Calculations on MgPt₄Ni₃Pd in Fmm2, orthorhombic with HSE06 yield a theoretical band gap E_g of 0.00 eV.
Calculations on K₂Cu₂SiC₃ in I4mm, tetragonal with PBEsol yield a theoretical band gap E_g of 0.87 eV.
With HISS, we obtain for Mg₃ZrAu₂ in Pmc2₁, orthorhombic a theoretical band gap E_g of 0.00 eV.
With vdW-DF-cx, we obtain for ordered TiIrSi₀.₅Ge₀.₅ in P-6m2, hexagonal a theoretical band gap E_g of 0.00 eV.
With HSE06, we obtain for K2Rb2CdP2 in R3m a theoretical band gap E_g of 1.35 eV.
Calculations on the (101) surface of PdFeOTe in P4/nmm (10.5 Å film) with PBEsol yield a theoretical band gap E_g of 0.00 eV.
Calculations on a (100)-oriented ordered Mg₀.₂₅Zn₀.₇₅O surface in I4/mmm, tetragonal (6.4 Å film) with PBEsol+D3(BJ) yield a theoretical band gap E_g of 1.25 eV. As measured, Mg0.25Zn0.75O (alloy, P63mc) has a band gap of 3.83 eV (film, optical absorption).
With r²SCAN, we obtain for Sc₄Sb₃Te in Cmmm, orthorhombic a theoretical band gap E_g of 0.00 eV.
With HSE06, we obtain for a (11-20)-oriented Ti₃TaC₂N₂ surface in R-3m, rhombohedral (4.6 Å film) a theoretical band gap E_g of 0.00 eV.
With HSE03, we obtain for a (110)-oriented ScAgZn₂ surface in F-43m, cubic (11.3 Å film) a theoretical band gap E_g of 0.00 eV.
With HSE06, we obtain for BeTl2GeTe4 in I-42m a theoretical band gap E_g of 0.90 eV.
With TM, we obtain for TiMoCo₃Pt₃ in P-4m2, tetragonal a theoretical band gap E_g of 0.00 eV.
Calculations on a thin (001)-oriented layer of ZrGe₃ (about 10 Å thick, with Sc for the outermost Zr) with HISS yield a theoretical band gap E_g of 0.00 eV.
Calculations on ordered Zr₁.₅Ti₁.₅Ir in R32, rhombohedral with rSCAN yield a theoretical band gap E_g of 0.00 eV.
Calculations on the (010) surface of VO2 in P-1 (10.0 Å film) with r²SCAN yield a theoretical band gap E_g of 0.00 eV. Measurements on bulk VO2 (P-1) find a band gap of 0.6 eV (infrared micro-reflectance and micro-ellipsometry).
With HSE06, we obtain for a thin (11-20)-oriented layer of Ca₂LaAg₂Ge₂ (about 11 Å thick (on the ordered crystal's own axes), with Li for the outermost Ag) a theoretical band gap E_g of 0.00 eV.